Task: estimate the HSE06 hybrid DFT result for trigonal SrZnAsH (P3m1, trigonal).
Answer: calculated lowest direct bandgap 2.116 eV

Task: estimate the DFT (PBEsol) result for hexagonal ZnSe (P6<sub>3</sub>mc, hexagonal) (on the lattice of ZnS) (remark: without LO-TO splitting).
Answer: top zone-centre optical mode 294 1/cm
When unstrained ZnSe (zincblende, F-43m) is measured, the highest zone-centre phonon is 207 cm⁻¹ (Raman scattering).

Q: What does DFT (PBEsol) give for tetragonal GdY<sub>5</sub>Ag<sub>4</sub>Al<sub>2</sub> (I4/mmm, tetragonal)?
A: The ΔE<sub>f</sub> is -0.38 eV per atom.

Q: What does DFT (PBEsol) give for hexagonal TiGe (P6<sub>3</sub>/mmc, hexagonal)?
A: The mean atomic volume is 17.0 Å³/atom.